r2SCAN meta-GGA run on α-MoB2 [P6/mmm, no. 191] finished: atomic volume = 8.7 Å³/atom [measured: volume 8.14 Å³/atom (diffraction)]
r2SCAN meta-GGA run on ThNaKF6 [P-3, no. 147] finished: atomic volume = 15.0 Å³/atom [measured: volume 15.10 Å³/atom (diffraction)]
r2SCAN+rVV10 run on W4Si8N16Se3 [P1] finished: atomic volume = 13.7 Å³/atom
r2SCAN+rVV10 run on SbO2F [C2/m, no. 12] finished: atomic volume = 12.7 Å³/atom
r2SCANh run on Li2SrSiS4 [I-42m] finished: atomic volume = 20.5 Å³/atom
r2SCAN+U run on FeLiNa2F6 [P21/c, no. 14] finished: atomic volume = 11.1 Å³/atom
r2SCAN+D4 run on AsBr3Cl4 [P21212, no. 18] finished: atomic volume = 34.0 Å³/atom
r2SCAN meta-GGA run on EuRh2Cd2 [I4/mmm] finished: atomic volume = 21.2 Å³/atom
r2SCAN meta-GGA run on Ni3MgO6 [R3, no. 146] finished: atomic volume = 9.1 Å³/atom
DFT (PBE) run on AgF3 [R-3c, no. 167] finished: atomic volume = 16.9 Å³/atom
r2SCAN meta-GGA run on HgF2 [P-6m2, no. 187] finished: atomic volume = 15.5 Å³/atom [measured: HgF2 (Fm-3m): volume 14.17 Å³/atom (diffraction)]
r2SCAN meta-GGA run on Tl8RhGd2 [P4/mmm, no. 123] finished: atomic volume = 25.6 Å³/atom
DFT (PBE) run on AlUSi [P6/mmm, no. 191] finished: atomic volume = 19.7 Å³/atom
r2SCAN meta-GGA run on IrScAs [Pnma, no. 62] finished: atomic volume = 16.4 Å³/atom
r2SCAN meta-GGA run on ordered Ba2.5Sr0.5O5C [C2, no. 5] finished: atomic volume = 15.4 Å³/atom
r2SCAN meta-GGA run on Re3YB2 [P6/mmm, no. 191] finished: atomic volume = 13.8 Å³/atom